Computed values

hexagonal gallium nitride
functional: PET-MAD, harmonic, on a structure that the potential relaxed and DFT didn't
remark: without LO-TO splitting
top zone-centre optical mode: 682 1/cm
measured: highest zone-centre phonon = 692 cm⁻¹ (300 K, inelastic x-ray scattering)

zinc blende gallium arsenide
functional: optB88-vdW
remark: without LO-TO splitting
top zone-centre optical mode: 252 1/cm
measured: highest zone-centre phonon = 267.5 cm⁻¹ (zone-centre TO phonon)

monoclinic GaTe in C2/m
functional: r²SCAN+rVV10, harmonic
remark: without LO-TO splitting
top zone-centre optical mode: 285 1/cm
measured: highest zone-centre phonon = 283.8 cm⁻¹ (monoclinic, angle-resolved polarized Raman)

chalcopyrite AgGaS2 in I-42d
functional: PBE+D3
remark: without LO-TO splitting
top zone-centre optical mode: 356 1/cm
measured: highest zone-centre phonon = 368 cm⁻¹ (a transverse E mode)

V2GeC in P63/mmc
functional: PBEsol, harmonic, on the crystal relaxed again in that
remark: without LO-TO splitting
top zone-centre optical mode: 700 1/cm

double perovskite barium magnesium tungstate in Fm-3m, #225
functional: BEEF-vdW
remark: without LO-TO splitting
top zone-centre optical mode: 774 1/cm
measured: highest zone-centre phonon = 812 cm⁻¹ (powder, Raman)

ε-FeSi in P213
functional: vdW-DF2
remark: without LO-TO splitting
top zone-centre optical mode: 430 1/cm
measured: highest zone-centre phonon = 436 cm⁻¹ (cubic B20, Raman scattering)

magnesium aluminate spinel
functional: revPBE+D3
remark: without LO-TO splitting
top zone-centre optical mode: 758 1/cm
measured: highest zone-centre phonon = 768 cm⁻¹ (cubic spinel, single crystal, confocal Raman)

rock salt sodium fluoride
functional: r2SCAN meta-GGA
remark: without LO-TO splitting
top zone-centre optical mode: 262 1/cm
measured: highest zone-centre phonon = 250.5 cm⁻¹

zinc blende cadmium telluride in F-43m, #216
functional: MS2
remark: without LO-TO splitting
top zone-centre optical mode: 137 1/cm
measured: highest zone-centre phonon = 141 cm⁻¹ (Raman scattering)

wolframite nickel tungstate
functional: optB86b-vdW
remark: without LO-TO splitting
top zone-centre optical mode: 823 1/cm
measured: highest zone-centre phonon = 892 cm⁻¹ (monoclinic wolframite, single crystal, 300 K, polarized Raman scattering)

KV4O10 in Cmcm, #63
functional: r²SCAN+U
remark: without LO-TO splitting
top zone-centre optical mode: 1078 1/cm

rock salt cobalt(II) oxide
functional: rev-vdW-DF2
remark: without LO-TO splitting
top zone-centre optical mode: 372 1/cm
measured: highest zone-centre phonon = 363.1 cm⁻¹ (distorted rocksalt, antiferromagnetic, single crystal, 8 K, infrared reflectivity)

wurtzite aluminum nitride in P6_3mc, #186
functional: r²SCAN+D4
remark: without LO-TO splitting
top zone-centre optical mode: 747 1/cm
measured: AlN (F-43m): highest zone-centre phonon = 646 cm⁻¹ (film, infrared spectroscopic ellipsometry)

rock salt manganese(II) oxide in Fm-3m, #225
functional: AM05
remark: without LO-TO splitting
top zone-centre optical mode: 278 1/cm
measured: highest zone-centre phonon = 267.8 cm⁻¹ (rock salt, paramagnetic, single crystal, 300 K, inelastic neutron scattering)

B1 potassium bromide
functional: rVV10
remark: without LO-TO splitting
top zone-centre optical mode: 124 1/cm
measured: KBr (Fm-3m): highest zone-centre phonon = 115 cm⁻¹ (film, far-infrared transmission)